{"formula": "orthorhombic TaNi2Si2", "sg": "Fmmm, No. 69", "xc": "PET-OMat-S (machine-learned potential)", "volume [Å³ per atom]": 12.9}
{"formula": "monoclinic WMoS2Te2", "sg": "Pm, No. 6", "xc": "rVV10", "volume [Å³ per atom]": 22.7}
{"formula": "monoclinic AgSbTe2", "sg": "C2/m, No. 12", "observed": "AgSbTe2 (P4/mmm): volume 27.91 Å³/atom (293 K, diffraction)", "xc": "r²SCAN", "volume [Å³ per atom]": 28.3}
{"formula": "Sr4Ag", "sg": "Fdd2", "xc": "GGA-PBEsol", "volume [Å³ per atom]": 46.6}
{"formula": "GdRuO4", "sg": "P21/c", "xc": "SevenNet-l3i5 (machine-learned potential)", "remark": "not the ground state", "volume [Å³ per atom]": 12.6}
{"formula": "tetragonal YSc2In2N5", "sg": "I4/mmm, No. 139", "xc": "r²SCAN", "volume [Å³ per atom]": 12.7}
{"formula": "orthorhombic Zn3CdSe4", "sg": "Amm2, No. 38", "xc": "GGA-PBEsol", "volume [Å³ per atom]": 25.0}
{"formula": "Au6AgSn8", "sg": "R-3", "xc": "PET-OMat-S (machine-learned potential)", "volume [Å³ per atom]": 24.8}